Computed values

Within DFT (r2SCAN), anatase TiO2 in I41/amd (remark: doubtful: two programs disagree under PBEsol) is found to have a κ_lat ⊥ c at 300 K of 13.84 W m⁻¹ K⁻¹ and a lattice thermal conductivity κL along c at 300 K of 7.371 W m⁻¹ K⁻¹. In experiments on TiO2 (I41/amd), the thermal conductivity is 13.9 W/(m K) (film, 345 nm, in the basal plane, 295 K, beam-offset time-domain thermoreflectance) and the thermal conductivity is 4.3 W/(m K) (film, 345 nm, along c, 295 K, time-domain thermoreflectance). Within DFT (r2SCAN), Al7 As2 P2 Sb3 in I-4m2 (remark: doubtful) is found to have a κ_lat ⊥ c at 300 K of 37.82 W m⁻¹ K⁻¹. 1T-HfS2 in P-3m1 (-4.5% uniaxial strain along [11-20]) was studied in rev-vdW-DF2 (remark: doubtful: two programs disagree under rev-vdW-DF2), where its κ_lat ⊥ c at 300 K equals 18.64 W m⁻¹ K⁻¹ and its lattice thermal conductivity κL along c at 300 K equals 3.087 W m⁻¹ K⁻¹. Bi2 O2 Se1 in I4/mmm (+0.5% [001] uniaxial strain) was studied in DFT (PBEsol) (remark: doubtful), where its κ_lat ⊥ c at 300 K equals 3.333 W m⁻¹ K⁻¹. In the lab, unstrained Bi2 O2 Se1 (I4/mmm) shows a thermal conductivity of 1.74 W/(m K) (single crystal, in the basal plane, 300 K, frequency-domain thermoreflectance).